Computed values

fluorite-type NiSi$_2$, +0.75% (001) biaxial strain
functional: DFT-r2SCAN
volume per atom: 13.0 Å³/atom
experiment: unstrained NiSi2 (Fm-3m): volume 13.17 Å³/atom (diffraction)